Calculated properties

Task: estimate the r²SCAN result for La2Rh3Ni (R-3m).
Answer: resistivity at 300 K 32 μΩ cm

Task: estimate the GGA-PBEsol result for Au4Ag (I4/mmm).
Answer: resistivity at 300 K 3 μΩ cm

Q: What does r²SCAN give for ZrInAl2 (I-4m2)?
A: The resistivity at 300 K is 11 μΩ cm.

Q: What does r²SCAN give for Y2Sc (Cmcm) (same cell size and shape as La2Sc) (remark: doubtful)?
A: The resistivity at 300 K is 110 μΩ cm.

Task: estimate the r²SCAN result for HfGe (P6_3/mmc) (wurtzite input cell).
Answer: resistivity at 300 K 23 μΩ cm
Measurements on HfGe (Pnma) find a resistivity of 160 μΩ cm (polycrystal, 293 K, four-probe).

Task: estimate the GGA-PBEsol result for ZrRu3B (Pm-3m) (same cell size and shape as TaRu3B).
Answer: resistivity at 300 K 9 μΩ cm

Task: estimate the GGA-PBEsol result for MgY2ScN (P4/mmm).
Answer: resistivity at 300 K 53 μΩ cm

Q: What does r²SCAN give for HfZr3N (Pm-3m) (remark: doubtful: two programs disagree under PBEsol)?
A: The resistivity at 300 K is 31 μΩ cm.

Task: estimate the GGA-PBEsol result for Au2NiIn (I-4m2).
Answer: resistivity at 300 K 11 μΩ cm

Task: estimate the r²SCAN result for MoAs (P-6m2) (uniaxial strain ∥ [0001]: -3%).
Answer: resistivity at 300 K 14 μΩ cm

Task: estimate the r²SCAN result for TaAl (P63/mmc).
Answer: resistivity at 300 K 14 μΩ cm
In the lab, TaAl (phase not stated) shows a resistivity of 27 μΩ cm.

Q: What does GGA-PBEsol give for Nb2TiMo (C2/m)?
A: The resistivity at 300 K is 21 μΩ cm.